Calculated properties

Formula	Space group	Case	Theory	Remark	Atomic volume [Å³ per atom]	measured
rhombohedral BiFeO3	R3c	-	MACE-MPA-0 (machine-learned potential)	not the ground state	13	volume = 12.46 Å³/atom (298 K, diffraction)
zinc-blende germanium carbide	-	ε_biax = -2.25% in the (110) plane	GFN1-xTB (tight binding)	-	12	-
Sr2Cu3O4Br2	I4/mmm	-0.5% uniaxial strain along [001]	SevenNet-l3i5 (machine-learned potential)	-	19	unstrained Sr2Cu3O4Br2 (I4/mmm): volume = 18.22 Å³/atom (diffraction)
CsCl-type ruthenium monoaluminide	-	at 7.5 gigapascals	RPBE	-	13	RuAl (Pm-3m) at ambient pressure: volume = 13.39 Å³/atom (diffraction)
Sn2SeTe	R-3m	+3% uniaxial strain along [1-100]	PET-OMat-S (machine-learned potential)	-	30	-
Sr2OI2	Cmmm	-	PBEsol	-	30	Sr2OI2 (Ibam): volume = 31.09 Å³/atom (173 K, diffraction)
MgZn2O3	P3m1	-0.75% biaxial strain in the (0001) plane	PBEsol	-	12	-
ZrGe2SiO8	No. 44	-	LDA	-	10	-
WZrN2	No. 123	-	SevenNet-l3i5 (machine-learned potential)	-	11	-
TiY3O6	No. 189	-	PBEsol	-	17	-
ZnMgSiO4	No. 74	ε_biax = -0.8% in the (001) plane	MACE-MPA-0 (machine-learned potential)	-	10	-
GaAl2P2As	No. 156	ε_biax = +1.5% in the (10-10) plane	PBE	-	22	-
Pt4S5Se3	No. 6	-	GFN1-xTB (tight binding)	doubtful: it relaxed to a cell whose proportions differ from the given one's by over 8%	18	-
Cu8O3S	No. 111	uniaxially strained by -2% along [110]	MACE-MPA-0+D3(BJ) (machine-learned potential)	-	14	-
GaAlSc4N6	No. 129	ε_biax = +1.5% in the (100) plane	PBEsol	-	11	-
Pb6SrBa	No. 225	-	r2SCAN	-	32	-